Calculated properties

Calculations on ordered Ga₀.₅Al₀.₅P [R3m] with r2SCAN+rVV10 yield a volume of 20 Å³/atom.

With PBEsol, we obtain for Na₃Cu₅O₄ [Cm] a volume of 14 Å³/atom.

With CHGNet 0.3.0 (machine-learned potential), we obtain for Na₂S [P6₃/mmc] (under 4 GPa) a volume of 19 Å³/atom. As measured, Na2S (Fm-3m) at ambient pressure has a volume of 23.39 Å³/atom (diffraction).

With GFN1-xTB (tight binding), we obtain for CuAu-ordered GaAs₀.₅P₀.₅ a volume of 23 Å³/atom.

Calculations on ordered W₀.₈₇₅Mo₀.₁₂₅ [C2/m] ((001) biaxial strain, ε = -1.2%) with EAM (force field) yield a volume of 16 Å³/atom.

With vdW-DF-cx, we obtain for Au₂P₃ [C2/m] (uniaxially strained by -0.8% along [010]) a volume of 19 Å³/atom. In the lab, unstrained Au2P3 (C2/m) shows a volume of 18.77 Å³/atom (diffraction).

Calculations on TiTa₂Co₉ [P4/mmm] (under 10 GPa) with PET-OMat-S (machine-learned potential) yield a volume of 11 Å³/atom.

With MACE-MPA-0 (machine-learned potential), we obtain for Bi₄PO₄Br [C2/m] a volume of 20 Å³/atom.

Calculations on Ti3PtSi4 [Pm] (+0.8% biaxial strain in the (001) plane) with PBEsol yield a volume of 15 Å³/atom.

With MACE-MPA-0 (machine-learned potential), we obtain for MgSn₅O₆ [Cm] a volume of 19 Å³/atom.

Calculations on PbFCl-type YOCl ((001) biaxial strain, ε = +1.5%) with MACE-MPA-0 (machine-learned potential) yield a volume of 17 Å³/atom. In experiments on unstrained YOCl (P4/nmm), the volume is 16.75 Å³/atom (diffraction).

Calculations on TiVO4 [I-4m2] with PBEsol yield a volume of 11 Å³/atom.

Calculations on L12 Fe₃Pt with PBE yield a volume of 13 Å³/atom. Measurements on it find a volume of 12.97 Å³/atom (diffraction).

With PET-OMat-S (machine-learned potential), we obtain for Ru₃Cu₃Al₂ [R3̄m] a volume of 13 Å³/atom.

With MACE-MPA-0 (machine-learned potential), we obtain for cubic KNbO₃ a volume of 13 Å³/atom. In experiments on KNbO3 (P4mm), the volume is 12.98 Å³/atom (diffraction).

With PET-OMat-S (machine-learned potential), we obtain for ordered PbZr₀.₅Ti₀.₅O₃ [I4/m] ((001) biaxial strain, ε = -1.6%) a volume of 13 Å³/atom.

With LDA, we obtain for W₂MoSi₄Ge₂ [C2] ((001) biaxial strain, ε = -1.2%) a volume of 13 Å³/atom.

Calculations on MnNi [Amm2] (uniaxially strained by +3% along [010]) with MEAM (force field) yield a volume of 12 Å³/atom. In experiments on unstrained MnNi (P4/mmm), the volume is 11.89 Å³/atom (diffraction).

Calculations on ordered Sc₀.₆In₀.₄N [I4/mmm] ((001) biaxial strain, ε = +1%) with r2SCAN+D3(BJ) yield a volume of 12 Å³/atom.

Calculations on La2Al3In [Pmm2] (+2% biaxial strain in the (001) plane) with PBEsol yield a volume of 25 Å³/atom.

Calculations on Ag2Cu2Al3 [I4mm] (+0.5% biaxial strain in the (001) plane) with r2SCAN yield a volume of 15 Å³/atom.

Calculations on ordered Mg₀.₇₅Hg₀.₂₅ [Pm3̄m] with PET-OMat-S (machine-learned potential) yield a volume of 21 Å³/atom. Experimentally, Mg0.75Hg0.25 (R32) has a volume of 21.68 Å³/atom (diffraction).

Calculations on rock-salt NaBr with MACE-MPA-0 (machine-learned potential) yield a volume of 28 Å³/atom. In experiments on it, the volume is 26.64 Å³/atom (diffraction).

With PET-OMat-S (machine-learned potential), we obtain for FeIr₃ [Pm3̄m] (remark: not the ground state) a volume of 14 Å³/atom.

Calculations on Sr2TiZrO6 [P4/mmm] with MACE-MPA-0 (machine-learned potential) yield a volume of 14 Å³/atom.

With PBE, we obtain for Pt2Ga3 [P-3m1] a volume of 17 Å³/atom. In experiments on it, the volume is 15.95 Å³/atom (diffraction).

Calculations on zinc-blende AlAs [F-43m] (-1.6% biaxial strain in the (110) plane) with RPBE yield a volume of 24 Å³/atom. Experiment gives unstrained AlAs (F-43m) a volume of 22.67 Å³/atom (diffraction).

With PBEsol, we obtain for InGaZnO4 [R3m] (+1.5% uniaxial strain along [0001]) a volume of 12 Å³/atom.

Calculations on SnSi3O8 [P2/m] (-0.75% uniaxial strain along [001]) with r2SCAN yield a volume of 9 Å³/atom.

With PBE, we obtain for Tl₂Ba₂CuO₆ [I4/mmm] a volume of 17 Å³/atom. Experimentally, Tl2Ba2CuO6 (Cmce) has a volume of 15.87 Å³/atom (diffraction).

Calculations on Zr₃NbO₈ [Pmmm] with PBEsol yield a volume of 11 Å³/atom.

Calculations on BaFe₂P₂ [I4/mmm] (under 2.5 GPa) with PBEsol yield a volume of 17 Å³/atom. In experiments on BaFe2P2 (I4/mmm) at ambient pressure, the volume is 18.35 Å³/atom (diffraction).